Computed values

## monoclinic sodium metaaluminate (NaAlO2) (#8)
DFT (r2SCAN) results
mass density: 2.77 g cm⁻³
crystal binding energy relative to isolated atoms: 5.36 eV/atom
experiment: NaAlO2 (β, Pna21): density = 2.693 g/cm³

## tetragonal Ti-W-Mo-Bi compound Ti4WMoBi2 (#123)
DFT (r2SCAN) results
formation enthalpy: -0.1 eV/atom

## monoclinic Ag11V12O36 (silver vanadium oxide) (#8)
DFT (r2SCAN) results
formation enthalpy: -1.9 eV/atom

## InAsTe3 (P21/m)
r2SCAN+rVV10 results
elongation of the equilibrium morphology: 1.09
flatness of the crystal's equilibrium form: 2.04
fraction of the Wulff shape covered by the predominant {hkl} family: 43 %
surface energy weighted by Wulff facet area fractions: 0.28 J/m^2
formation energy at a particle size of 5 nm: -0.118 eV/atom
Wadell sphericity of the Wulff polyhedron: 0.84

## TiAl7 (Fm-3m), (110) surface
DFT (r2SCAN) results
specific surface energy: 1.1 J/m^2

## triclinic Cs2NiTe2S (#1)
r2SCAN+rVV10 results
calculated band-gap energy: 0.8 eV

## tetragonal niobium stannide (Nb3Sn) (#123)
DFT (r2SCAN) results
bulk modulus K: 162 GPa
experiment: Nb3Sn (Pm-3n): bulk modulus = 154 GPa (300 K)

## PtTe (R-3m)
RPBE results
remark: on (0001)
RPBE potential of zero charge U_PZC: -0.52 V
EDL capacitance calculated with the RPBE functional: 14.0 μF/cm²

## tetragonal Zn16Ge15Sb32Po (#81)
HSEsol results
volume per atom: 28 Å3/atom

## famatinite Cu3SbS4
r2SCAN+rVV10 results
calculated band-gap energy: 0.0 eV
experiment: band gap = 0.74 eV (famatinite, 298 K)

## Cs2ZrTe3O12 (R-3m)
hybrid DFT (HSE06) results
calculated band-gap energy: 3.5 eV

## kotulskite (palladium monotelluride) (#194), (10-10) surface
DFT (r2SCAN) results
specific surface energy: 0.5 J/m^2